crystal; space group; case; method; remark; result; observed
CrIr5; Amm2; -; rSCAN; -; D(E) averaged from about 0.4 eV below to about 0.4 eV above EF 0.894 states/eV per atom; -
ZrPd14In; No. 123; -; r2SCAN meta-GGA; -; D(E) averaged from about 0.4 eV below to about 0.4 eV above EF 0.974 states/eV per atom; -
Zr6AuAg; No. 200; Ni(Ag) defect, 1 in every 4 substituted; r2SCAN meta-GGA; -; D(E) averaged from about 0.4 eV below to about 0.4 eV above EF 1.029 states/eV per atom; -
Pt9In2Bi; No. 123; neutral V(Pt) defect (site 2 of 4), 24 atoms/cell; r2SCAN meta-GGA; -; D(E) averaged from about 0.4 eV below to about 0.4 eV above EF 0.452 states/eV per atom; -
fcc Ir; Fm-3m; Ge substituting for Ir, 1 in 27; HSE06 hybrid DFT; -; D(E) averaged from about 0.4 eV below to about 0.4 eV above EF 0.671 states/eV per atom; -
CrFeAs; P-62m; -; HSE06 hybrid DFT; not the ground state; "D(E) averaged from about 0.4 eV below to about 0.4 eV above EF 0.242 states/eV per atom; spin polarization near the Fermi level -18.06 %; largest atomic spin magnetic moment 3.177 Bohr magnetons"; ordered moment = 1.38 μB (single crystal, for Cr, 2.5 K, single-crystal neutron diffraction)
Ba2CuGeSi2; No. 69; neutral V(Cu) defect, 24 atoms/cell; HSE06 hybrid DFT; -; D(E) averaged from about 0.4 eV below to about 0.4 eV above EF 0.269 states/eV per atom; -
Y2TiPd9; No. 123; neutral Y(i) defect, 24 atoms/cell; r2SCAN meta-GGA; doubtful: the cell's symmetry or starting geometry may have kept it from a lower structure; D(E) averaged from about 0.4 eV below to about 0.4 eV above EF 0.325 states/eV per atom; -
SrCaPt8B2; No. 191; -; DFT-LDA; -; D(E) averaged from about 0.4 eV below to about 0.4 eV above EF 0.505 states/eV per atom; -
La2Ni3AlGe4; No. 21; -; DFT-LDA; -; D(E) averaged from about 0.4 eV below to about 0.4 eV above EF 0.432 states/eV per atom; -
Mo2Ni11PdZn2; No. 139; -; DFT (PBEsol); -; "D(E) averaged from about 0.4 eV below to about 0.4 eV above EF 0.750 states/eV per atom; MoPd6Zn–MoNi6Zn mixing energy (P4/mmm endmembers as reference) 41.55 meV/atom"; -
Cr2Ru; No. 227; neutral He(i) defect, 24 atoms/cell; r2SCAN meta-GGA; -; D(E) averaged from about 0.4 eV below to about 0.4 eV above EF 0.743 states/eV per atom; -
Nb3Co; No. 223; neutral V(Co) defect, 32 atoms/cell; r2SCAN meta-GGA; -; D(E) averaged from about 0.4 eV below to about 0.4 eV above EF 1.001 states/eV per atom; -
NbSe2; No. 194; Ir(Nb) defect (site 2 of 2), 1 in every 12 substituted; GFN1-xTB (tight binding); doubtful: it relaxed to a cell whose proportions differ from the given one's by over 8%; D(E) averaged from about 0.4 eV below to about 0.4 eV above EF 0.896 states/eV per atom; -
Ta9Co2S6; No. 189; Ni(Co) defect, 1 in every 4 substituted; DFT (PBEsol); -; D(E) averaged from about 0.4 eV below to about 0.4 eV above EF 0.504 states/eV per atom; -
AuCu5Sn5Bi; No. 1; -; HSE03; -; D(E) averaged from about 0.4 eV below to about 0.4 eV above EF 0.335 states/eV per atom; -